triclinic TcAu<sub>2</sub>Tl<sub>5</sub> (space group P-1, no. 2)
functional: r²SCAN
calculated band gap: 0.00 eV

CoPd11Si6 (space group Amm2)
functional: r²SCAN
calculated band gap: 0.00 eV

BiPaPuO6 (space group C2/m)
functional: HSE
calculated band gap: 2.99 eV

triclinic MgZr<sub>3</sub>O<sub>4</sub>N<sub>2</sub> (space group P1, no. 1)
functional: HSE
calculated band gap: 4.09 eV

monoclinic Ba<sub>2</sub>La<sub>2</sub>NiAs<sub>4</sub> (space group Pm, no. 6)
functional: r²SCAN
calculated band gap: 0.00 eV

monoclinic Ti<sub>2</sub>NbAl<sub>2</sub> (space group C2/m, no. 12)
functional: r²SCAN
calculated band gap: 0.00 eV

ZnMo2O7 (space group P1)
functional: HSE
calculated band gap: 3.63 eV

Cs4OI2 (space group I4/mmm)
functional: HSE
calculated band gap: 2.02 eV

NaClF2 (space group R-3m)
functional: r²SCAN
calculated band gap: 2.80 eV

trigonal As<sub>9</sub>F (space group P-3, no. 147)
functional: HSE
calculated band gap: 1.39 eV

KTmAgO2 (space group R3m)
functional: r²SCAN
remark: 4f levels left out
calculated band gap: 0.00 eV

BaBe5P4 (space group I-4)
functional: HSE
calculated band gap: 0.73 eV

CrVSiO5 (space group C2/c)
functional: HSE
calculated band gap: 3.23 eV

cubic SnPo (space group Fm-3m, no. 225)
functional: r2SCAN+rVV10
calculated band gap: 0.00 eV

trigonal V<sub>2</sub>MoSe<sub>6</sub> (space group P-3m1, no. 164)
functional: r2SCAN+rVV10
calculated band gap: 0.08 eV

monoclinic B<sub>2</sub>O<sub>2</sub>S (space group P2<sub>1</sub>/m, no. 11)
functional: r2SCAN+rVV10
calculated band gap: 3.76 eV

orthorhombic MgNi<sub>3</sub>O<sub>6</sub> (space group Cmmm, no. 65)
functional: HSE
calculated band gap: 1.10 eV

monoclinic MoH<sub>2</sub>F<sub>8</sub> (space group P2<sub>1</sub>, no. 4)
functional: HSE
calculated band gap: 5.42 eV

pyrite-type ruthenium ditelluride
functional: r²SCAN
calculated band gap: 0.30 eV
observed: band gap = 0.39 eV (single crystal, optical absorption)

orthorhombic SrLaTi<sub>2</sub>O<sub>5</sub>F (space group Pmc2<sub>1</sub>, no. 26)
functional: r²SCAN
calculated band gap: 0.00 eV

monoclinic BaMn<sub>4</sub>F<sub>11</sub> (space group P2<sub>1</sub>, no. 4)
functional: r²SCAN
calculated band gap: 0.46 eV

orthorhombic ScS<sub>2</sub> (space group Pnma, no. 62), start: r²SCAN
functional: GW (G₀W₀@r2SCAN)
calculated band gap: 2.78 eV

tetragonal TcBO<sub>4</sub> (space group I4<sub>1</sub>/amd, no. 141)
functional: HSE
calculated band gap: 0.95 eV

orthorhombic CaPbCdSnTe<sub>4</sub> (space group Pmmm, no. 47)
functional: r2SCAN+rVV10
calculated band gap: 0.00 eV

YCuTeS (space group Pnma)
functional: HSE
calculated band gap: 1.69 eV

orthorhombic LuIrB<sub>4</sub> (space group Pbam, no. 55)
functional: r²SCAN
calculated band gap: 0.00 eV

ZnScN (space group P4/nmm)
functional: r²SCAN
calculated band gap: 0.00 eV

orthorhombic GeB<sub>2</sub>Se<sub>5</sub> (space group Pbcn, no. 60)
functional: r2SCAN+rVV10
calculated band gap: 2.04 eV

monoclinic CuZrO<sub>3</sub> (copper zirconate) (space group P2<sub>1</sub>/m, no. 11)
functional: r²SCAN
calculated band gap: 0.88 eV

orthorhombic (NH<sub>4</sub>)<sub>4</sub>P<sub>4</sub>O<sub>12</sub> (space group Cmce, no. 64)
functional: HSE
calculated band gap: 7.27 eV

Co5Ir2Ga (space group Amm2)
functional: r²SCAN
calculated band gap: 0.00 eV

RuWO4N (space group Cc)
functional: r2SCAN+rVV10
calculated band gap: 0.00 eV